Computed values

Formula, Symmetry, Case, Method, Result, experiment
Sn4Ge4SSe7, "Pm, no. 6", "neutral Ge vacancy (site 3 of 3), 32-atom host supercell", r2SCAN+rVV10, mean outward shift of the defect site's first shell of neighbours -0.032 Å; largest shift of a host atom 0.271 Å, -
Y3ZrRh4, "P4/mmm, no. 123", "neutral Rh vacancy (8-fold site), 32-atom supercell, referenced to the pure elements", GGA-PBEsol, formation energy 1.6 eV, -
Zr2FeAl3, "R-3m, no. 166", "Sc dopant on a Zr site, 1-in-8 replacement", PBEsol+DMFT, largest lasting moment of a d shell in the paramagnet 1.339 μB; largest instantaneous moment of a d shell 2.130 μB, -
K2YBiS4, "P2/m, no. 10", "Pb dopant on a Bi site, 1-in-4 replacement", HSE, computed widest gap near the Fermi level 2.399 eV; computed gap between filled and empty levels 0.000 eV, -
HgTeSe2, "C2/m, no. 12", -, rVV10, volume 29 Å³ per atom, -
InGa3P3As, "R3m, no. 160", "Sb dopant on an As site, 1-in-4 replacement", r²SCAN, lattice constant a 3.981 Å; lattice constant c 39.41 Å; mean distance from the doped site to its 4 nearest neighbours 2.640 Å; change in volume per atom 1.594 %, -
Mg2HgZnSe4, "I-42m, no. 121", -, SCAN+rVV10, mean electron effective mass 0.14 electron masses, -
Zr3AlS, Cmcm, -, r²SCAN, density of states within about 0.4 eV of the Fermi level 0.638 states/eV per atom, -
MnCo2Sn, "P4/mmm, no. 123", -, DFT-LDA, density of states within about 0.4 eV of the Fermi level 0.608 states/eV per atom; spin polarisation near the Fermi level 27.72 %; largest spin moment on one atom 3.086 μB, "MnCo2Sn (L2_1, Fm-3m): ordered moment 4 μB (for Mn)"
NbTi3O8, "C2/m, no. 12", "neutral Ti vacancy (site 2 of 2), 36-atom host supercell", r2SCAN+rVV10, density of states within about 0.4 eV of the Fermi level 0.264 states/eV per atom, -
Fe3W, "Pm-3m, no. 221", -, HSE, computed band gap 0.0 eV, -
CrMnRh6, "P4/mmm, no. 123", "vanadium dopant on a Cr site, 1-in-4 replacement", GGA-PBEsol, lattice constant a 5.295 Å; lattice constant c 3.742 Å; mean distance from the doped site to its 12 nearest neighbours 2.644 Å; change in volume per atom 0.244 %, -
CdHg4Se4Te, "I-4m2, no. 119", -, GGA-PBEsol, formation energy -0.2 eV per atom, -
GdNbO4, C2/c, "(010) surface, 16.5 Å film", GGA-PBEsol, largest spin moment on one atom 6.873 μB, -
monoclinic zinc diarsenide, -, -, HSE, computed widest gap near the Fermi level 0.966 eV; computed gap between filled and empty levels 0.966 eV, "band gap 1.05 eV (monoclinic, exciton optical spectroscopy)"
Ca3YHf2As6, "C2/m, no. 12", "neutral Hf vacancy, 36-atom host supercell", r²SCAN, mean outward shift of the defect site's first shell of neighbours 0.046 Å; largest shift of a host atom 0.118 Å, -